[PBEsol] RaS2 [C2/c], (001) in-plane biaxial strain of +0.8%: average volume per atom = 30.7 Å^3/atom
[PET-OMat-S (machine-learned potential)] V2PdC [R3m]: average volume per atom = 12.0 Å^3/atom
[PET-MAD-S 1.6 (machine-learned potential)] PdGa2 [I4/mcm]: average volume per atom = 16.1 Å^3/atom
[PET-OMat-S+D3(BJ) (machine-learned potential)] CaAgSeI [R-3m]: arithmetic mean of the Voigt and Reuss shear moduli = 13.72 GPa, E_Hill = 35.61 GPa, stiffness matrix element C11 = 56.51 GPa, stiffness matrix element C12 = 24.97 GPa, stiffness matrix element C13 = 16.64 GPa, stiffness matrix element C33 = 40.28 GPa
[DD-RSH-CAM] GaAl3N4 [C2/m]: calculated bandgap energy = 5.36 eV [experimental value: Al0.75Ga0.25N (alloy, wurtzite, P63mc): band gap = 5.25 eV (film, 300 K, deep-UV photoluminescence)]
[PET-OMat-S (machine-learned potential)] PbMgC2O6 [R-3]: stiffness matrix element C44 = 28.34 GPa, ν (Hill average) = 0.318, longitudinal sound velocity v_l (polycrystalline) = 5.096 km s⁻¹, S-wave velocity of the polycrystalline material = 2.632 km s⁻¹, Debye temperature Θ_D from the average sound velocity = 382.2 K
[r²SCAN] ZrGa2Al [P4/mmm] (remark: doubtful): average band velocity magnitude at E_F = 7.346 10⁵ m/s
[r2SCAN+SOC] KNaSn2Bi2 [P4mm]: enthalpy of formation = -0.15 eV/atom